| compound | symmetry | system | theory | result | experimental value |
|---|---|---|---|---|---|
| CrWO4 | I41md | - | r2SCAN+U | maximum local moment m_max 2.47 μ_B; magnetic polarization J 0.73 T; E(lowest non-FM order) − E(FM) 15.3 meV per magnetic atom | - |
| RaAc2AgO5 | P4/mbm, No. 127 | - | DFT-r2SCAN | first-stage gravimetric O2 release capacity 0.9 % | - |
| CoN2O2F4 | P-1, No. 2 | - | r2SCAN+U+rVV10 | net spin moment 0.3 Bohr magnetons per atom | - |
| K2LiAlF6 | P63mc, No. 186 | - | r2SCAN0 | cell volume per atom 12 Å^3/atom | K2LiAlF6 (Fm-3m): volume 12.06 Å³/atom (diffraction) |
| Cr3Si | Pm-3n | - | DFT-PBE | calculated density 6.65 g/cm^3; E_coh 4.57 eV/atom; N(EF) 0.69 per eV per atom | density 6.4 g/cm³ (cubic, 298 K) |
| RbNiMoF6 | F-43m | - | r2SCANh | maximum local moment m_max 1.77 μ_B; magnetic polarization J 0.43 T; E(lowest non-FM order) − E(FM) 10 meV per magnetic atom | - |
| Nb9Rh | Cmcm | - | DFT-PBE | calculated density 8.62 g/cm^3; E_compound − E_competing phases 134 meV/atom; E_coh 6.85 eV/atom; N(EF) 1.24 per eV per atom | - |
| ErRuSn | Pnma, No. 62 | - | DFT-PBE | enthalpy of formation -0.5 eV/atom | - |
| PtBr2 | Pnnm, No. 58 | - | DFT-HSE06 | theoretical minimum direct band gap 2.58 eV | - |
| BeSO4 | P-43n, No. 218 | - | DFT-r2SCAN | enthalpy of formation -2.0 eV/atom | BeSO4 (tetragonal, I-4): formation enthalpy -1200.8 kJ/mol, or -2.0742 eV/atom (298 K) |
| FeO(OH) | Cc, No. 9 | - | r2SCAN+U | calculated density 2.82 g/cm^3 | FeO(OH) (goethite, Pnma): density 4.28 g/cm³ (natural mineral, given as specific gravity) |
| LiPd2Cu | Fm-3m, No. 225 | - | DFT-r2SCAN | calculated density 8.97 g/cm^3; E_coh 3.70 eV/atom; N(EF) 0.336 per eV per atom | - |
| LaHfSbO6 | P312 | - | DFT-r2SCAN | calculated density 6.84 g/cm^3; E_coh 6.27 eV/atom | - |
| LiNb4S8 | R3m, No. 160 | - | DFT-r2SCAN | calculated density 4.15 g/cm^3; E_compound − E_competing phases -3 meV/atom; E_coh 5.24 eV/atom; N(EF) 0.46 per eV per atom | - |
| Ni2Al2Si | P3m1, No. 156 | - | DFT (LDA) | spin-fluctuation repulsion μs 0.03 | - |
| LiYSe2 | R-3m, No. 166 | - | DFT-r2SCAN | energy required to release solid Se 3.15 eV/atom; weight loss as selenium in the first decomposition step 6.2 % | - |
| KPaF6 | Fm-3m, No. 225 | - | DFT-HSE06 | theoretical minimum direct band gap 7.04 eV | - |
| Cs2C7N10 | P1, No. 1 | - | r2SCAN+rVV10 | theoretical energy band gap 2.6 eV | - |
| HfNiBi | F-43m, No. 216 | - | DFT-r2SCAN | calculated density 12.35 g/cm^3; E_coh 4.67 eV/atom; N(EF) 0.558 per eV per atom | - |
| CaMoO3 | Pnma, No. 62 | - | r2SCAN+U | cell volume per atom 12 Å^3/atom | volume 11.84 Å³/atom (diffraction) |
| Ti2TcAu | Fm-3m, No. 225 | - | DFT-r2SCAN | shear modulus 39 GPa; Young's modulus 109 GPa | - |
| Gd2HgSe4 | I-42d, No. 122 | - | DFT-r2SCAN | calculated density 6.84 g/cm^3; E_compound − E_competing phases 46 meV/atom; E_coh 4.22 eV/atom | - |
| SiB6O11 | C2, No. 5 | compare: mixture | RPBE against the same mixture | RPBE formation energy with respect to the mixture of competing phases -43 meV/atom | - |
| As5S6Cl7 | P1, No. 1 | - | r2SCAN+D4 | calculated density 2.67 g/cm^3; E_compound − E_competing phases 200 meV/atom | - |
| Hg3MnO2F6 | R-3m, No. 166 | - | r2SCAN+U+rVV10 | cell volume per atom 14 Å^3/atom | - |
| RbPbF3 | Cmcm, No. 63 | - | r2SCAN+rVV10 | calculated density 5.90 g/cm^3; E_compound − E_competing phases 53 meV/atom; E_coh 4.00 eV/atom | - |
| NaCaCrF6 | P-31c | - | DFT-PBEsol | calculated density 3.18 g/cm^3 | - |
| CaBiO2I | Amm2 | - | r2SCAN+rVV10 | calculated density 6.05 g/cm^3; E_compound − E_competing phases 51 meV/atom; E_coh 4.38 eV/atom | - |
| KZnSeF | P4/nmm, No. 129 | - | r2SCAN+rVV10 | calculated density 4.05 g/cm^3; E_coh 3.17 eV/atom | - |
| Bi2S3 | P-3m1, No. 164 | - | r2SCANh | net spin moment 0.0 Bohr magnetons per atom | - |
| Rh2HfGa | Fm-3m, No. 225 | - | DFT-r2SCAN | calculated density 12.30 g/cm^3; E_coh 5.96 eV/atom; N(EF) 0.69 per eV per atom | - |
| K2PdBr5 | P4/m, No. 83 | - | DFT-r2SCAN | calculated density 3.66 g/cm^3; E_compound − E_competing phases 19 meV/atom; E_coh 2.75 eV/atom | - |